{"compound": "ordered Pb2HgS1.5Se1.5", "space_group": "C2/m, #12", "method": "DFT-HSE06", "cell volume per atom [A^3/atom]": 26}
{"compound": "GaScMg3O6", "space_group": "R3m, #160", "method": "DFT (LDA)", "cell volume per atom [A^3/atom]": 11}
{"compound": "MgScAuCu", "space_group": "F-43m", "method": "MACE-MPA-0 (machine-learned potential)", "cell volume per atom [A^3/atom]": 18}
{"compound": "AlN", "space_group": "R3m, #160", "method": "PET-OMAD-S (machine-learned potential)", "cell volume per atom [A^3/atom]": 10, "measured": "AlN (P63mc): volume 10.43 Å³/atom (diffraction)"}
{"compound": "ordered Zr0.5Ti0.5S2", "space_group": "P-1, #2", "method": "DFT (LDA)", "cell volume per atom [A^3/atom]": 18}
{"compound": "Ni3Sn", "space_group": "P63/mmc", "system": "+0.8% biaxial strain in the (10-10) plane", "method": "r2SCAN+rVV10", "cell volume per atom [A^3/atom]": 13, "measured": "unstrained Ni3Sn (P63/mmc): volume 12.89 Å³/atom (diffraction)"}
{"compound": "In8P5Sb3", "space_group": "Pm", "method": "DFT-PBEsol", "cell volume per atom [A^3/atom]": 29}
{"compound": "CsRbZn2Sb2", "space_group": "P-3m1", "method": "DFT-r2SCAN", "cell volume per atom [A^3/atom]": 35}
{"compound": "ordered Sr0.5Ca0.5Se2", "space_group": "P2/c, #13", "method": "DFT-r2SCAN", "cell volume per atom [A^3/atom]": 29}
{"compound": "InSc2LaN", "space_group": "P4/mmm, #123", "method": "DFT-r2SCAN", "cell volume per atom [A^3/atom]": 21}
{"compound": "Cu2ZnIn2Se3S2", "space_group": "Cm", "method": "DFT-r2SCAN", "cell volume per atom [A^3/atom]": 23}
{"compound": "rock-salt TiC", "system": "uniaxial strain ∥ [111]: +1%", "method": "DFT-HSE06", "cell volume per atom [A^3/atom]": 10, "measured": "unstrained TiC (Fm-3m): volume 10.13 Å³/atom (diffraction)"}
{"compound": "CoLiBr4", "space_group": "I-4, #82", "method": "AM05", "cell volume per atom [A^3/atom]": 31}
{"compound": "IrCu2", "space_group": "P-3m1", "method": "HISS", "cell volume per atom [A^3/atom]": 13}
{"compound": "FeCeGe3", "space_group": "I4mm, #107", "system": "uniaxial strain ∥ [001]: +2%", "method": "DFT-HSE06", "cell volume per atom [A^3/atom]": 18}
{"compound": "ordered CsYS1.5Te0.5", "space_group": "P3m1, #156", "system": "(0001)-plane biaxial strain: -1.5%", "method": "DFT-PBEsol", "cell volume per atom [A^3/atom]": 29}
{"compound": "Mn2PrSi2", "space_group": "I4/mmm, #139", "method": "DFT-PBEsol", "cell volume per atom [A^3/atom]": 15, "measured": "volume 17.05 Å³/atom (diffraction)"}
{"compound": "Bi2Te3", "space_group": "C2/m", "method": "DFT (LDA)", "cell volume per atom [A^3/atom]": 33, "measured": "Bi2Te3 (R-3m): volume 33.95 Å³/atom (diffraction)"}
{"compound": "SnHfSSe3", "space_group": "P3m1, #156", "system": "at 1 gigapascals", "method": "r2SCAN+D3(BJ)", "cell volume per atom [A^3/atom]": 24}
{"compound": "MoV2O8", "space_group": "Cmm2, #35", "system": "uniaxial strain ∥ [001]: +2%", "method": "CHGNet 0.3.0 (machine-learned potential)", "cell volume per atom [A^3/atom]": 14, "measured": "unstrained MoV2O8 (Cmm2): volume 13.18 Å³/atom (diffraction)"}
{"compound": "Ga2ZnMgSr", "space_group": "I-4m2, #119", "method": "r2SCAN+SOC", "cell volume per atom [A^3/atom]": 22}
{"compound": "HfMgP2", "space_group": "R-3m, #166", "method": "DFT-r2SCAN", "cell volume per atom [A^3/atom]": 19}
{"compound": "ZrGe2", "space_group": "Cmcm, #63", "method": "DFT (LDA)", "cell volume per atom [A^3/atom]": 18, "measured": "volume 17.78 Å³/atom (diffraction)"}
{"compound": "AgO", "space_group": "P42/mmc, #131", "method": "r2SCAN+D4", "cell volume per atom [A^3/atom]": 14, "measured": "AgO (C2/c): volume 13.31 Å³/atom (diffraction)"}
{"compound": "Ga3MgCa2", "space_group": "R-3m, #166", "method": "DFT-r2SCAN", "cell volume per atom [A^3/atom]": 22}
{"compound": "InZnZr2", "space_group": "Cmmm, #65", "method": "DFT-PBEsol", "cell volume per atom [A^3/atom]": 20}
{"compound": "ordered AlP0.5As0.5", "space_group": "P-4m2, #115", "system": "(110)-plane biaxial strain: -2%", "method": "PET-MAD-S 1.6+D3(BJ) (machine-learned potential)", "cell volume per atom [A^3/atom]": 21}
{"compound": "WV3Ta2", "space_group": "R-3m, #166", "method": "DFT-PBEsol", "cell volume per atom [A^3/atom]": 15}
{"compound": "ScY2AlN4", "space_group": "I-4", "method": "DFT-PBEsol", "cell volume per atom [A^3/atom]": 15}
{"compound": "Zr2Ir3Cd2", "space_group": "R-3m", "system": "+2.4% uniaxial strain along [1-100]", "method": "DFT-HSE06", "cell volume per atom [A^3/atom]": 19}
{"compound": "ordered Mg0.5Zn0.5O", "space_group": "C2/m, #12", "method": "PET-MAD-S 1.6 (machine-learned potential)", "cell volume per atom [A^3/atom]": 10}
{"compound": "InB4Sb5", "space_group": "Imm2, #44", "method": "DFT-r2SCAN", "cell volume per atom [A^3/atom]": 21}